| crystal | symmetry | system | expt. | theory | result |
|---|---|---|---|---|---|
| BaMnCuAs2 | I-4m2, No. 119 | transition: Curie | - | PBE linear response | paramagnetic Curie temperature θ_p from linear-response theory 25 K |
| BaBe4O5 | Pmn21, No. 31 | - | - | r2SCAN | net spin moment 0.00 Bohr magnetons per atom |
| Zr2FeNi3 | R-3m, No. 166 | - | - | r2SCAN | volume 14.2 Å3/atom |
| RhO2H | P212121, No. 19 | - | - | r2SCAN | volume 8.2 Å3/atom |
| In2Sn7 | R-3m, No. 166 | compare: mixture | - | PBEsol | volume V from the PBE functional revised for solids (PBEsol) 26.53 Å3/atom; energy of formation ΔE_f (GGA-PBEsol) 0.001 eV/atom |
| CaRh2As2 | P3221, No. 154 | - | - | r2SCAN | enthalpy of formation -0.85 eV/atom |
| Rb3Pt2Sc3S10 | Cm, No. 8 | - | - | r2SCAN | mass per unit volume 4.00 g/cc; energy above the lowest-energy combination of other phases 15 meV/atom; cohesive energy (E_coh) 4.54 eV/atom |
| Rb4Na2Pd3H6 | C2/m, No. 12 | - | - | r2SCAN | theoretical band gap 0.66 eV |
| Eu3Pt3Si2P | P-62m, No. 189 | - | - | r²SCAN+rVV10 | mass per unit volume 9.93 g/cc; energy above the lowest-energy combination of other phases 59 meV/atom; cohesive energy (E_coh) 5.45 eV/atom; density of states at the Fermi level 0.92 per eV per atom |
| SrHf(BO3)2 | R-3c | - | - | r2SCAN | volume 12.2 Å3/atom |
| W2MoN2 | R-3m, No. 166 | - | - | r2SCAN | mass per unit volume 14.49 g/cc; cohesive energy (E_coh) 6.60 eV/atom; density of states at the Fermi level 0.49 per eV per atom |
| Cs3NiS3 | P63/m, No. 176 | - | - | r2SCAN | mass per unit volume 3.22 g/cc; energy above the lowest-energy combination of other phases 108 meV/atom; cohesive energy (E_coh) 3.18 eV/atom |
| NaBeBO3 | P-1, No. 2 | - | - | r2SCAN | enthalpy of formation -2.60 eV/atom |
| HfZrCuP2 | P-3m1, No. 164 | - | - | r2SCAN | net spin moment 0.00 Bohr magnetons per atom |
| HfTiCr2Ge2 | P-62m, No. 189 | - | - | r2SCAN | net spin moment 0.63 Bohr magnetons per atom |
| CeAgGe | P63mc, No. 186 | - | ordered moment = 1.6 μB (for Ce, neutron powder diffraction) | r2SCAN | maximum local magnetic moment 1.02 μB; volume magnetization μ_0M 0.00 T; energy of the lowest non-ferromagnetic order relative to the ferromagnetic state -3 meV per magnetic atom |